Calculated properties

Within MS2, Cr<sub>2</sub>V<sub>3</sub> (space group Fmmm) is found to have a density of states within about 0.4 eV of the Fermi level of 1.208 states/eV per atom. Within r²SCAN, AlAuTi (space group P-6m2) is found to have a resistivity times mean free path, ρλ (in the basal plane) of 18.45 10⁻¹⁶ Ω m² and a resistivity times mean free path, ρλ (along c) of 8.541 10⁻¹⁶ Ω m². delta-YH2 (space group Fm-3m) was studied in r²SCAN, where its volume equals 11.7 Å³ per atom. In experiments on it, the volume is 11.71 Å³/atom (diffraction). Within LDA, CoRu2Cu (space group P4/mmm) is found to have a magnetic moment of 0.16 μB per atom. Within HSE06, SnLa<sub>4</sub>Se<sub>3</sub> (space group I4/mmm) (remark: without LO-TO splitting) is found to have a highest zone-center phonon of 176 cm⁻¹. Cd<sub>2</sub>SnTe<sub>3</sub> (space group Ama2) was studied in PBEsol, where its shear modulus (Hill average) equals 24.19 GPa, its Young's modulus (Hill average) equals 62.91 GPa, its Poisson's ratio (Hill average) equals 0.300, its longitudinal speed of sound in a polycrystal equals 3.447 km/s, its transverse speed of sound in a polycrystal equals 1.842 km/s and its elastic Debye temperature equals 201.3 K. V5Ni (space group Cmmm) (at 6 GPa) was studied in r²SCAN, where its volume equals 12.4 Å³ per atom. Within PET-OMAD-S (machine-learned potential), SnHgCu<sub>2</sub>Se<sub>2</sub>Te<sub>2</sub> (space group C2) is found to have a volume of 26.7 Å³ per atom. ZnAgCa<sub>2</sub> (space group P4/mmm) was studied in PET-OMat-S (machine-learned potential), where its formation energy equals -0.27 eV per atom. TiTe<sub>2</sub> (space group R-3m) was studied in HSE06+D3(BJ), where its volume equals 25.4 Å³ per atom. Experiment gives TiTe2 (P-3m1) a volume of 26.76 Å³/atom (diffraction). Al<sub>6</sub>Cu<sub>2</sub>RuFe<sub>3</sub> (space group I4mm) was studied in PBEsol, where its energy of mixing from Fe2CuAl3 and Ru2CuAl3 in the P4/mmm structure equals 12.01 meV/atom, its Poisson's ratio (Hill average) equals 0.265, its longitudinal speed of sound in a polycrystal equals 6.893 km/s, its transverse speed of sound in a polycrystal equals 3.901 km/s and its elastic Debye temperature equals 560.7 K. Within r²SCAN, Pb<sub>2</sub>Li<sub>2</sub>S<sub>3</sub> (space group C2/m) is found to have a formation energy of -1.02 eV per atom. Within AK13, Ga3AlP2Sb2 (space group Cmm2) is found to have a theoretical smallest direct gap of 1.233 eV. Within HSE06, GaFe<sub>3</sub> (space group Immm) is found to have a lowest optical phonon at the zone centre (negative if imaginary) of 141.1 cm⁻¹. Mg<sub>3</sub>PbSeTe<sub>3</sub> (space group P3m1) was studied in DSH, where its theoretical band gap equals 2.37 eV. Within optB88-vdW, SnAuHf (space group F-43m) is found to have a formation energy of -0.23 eV per atom.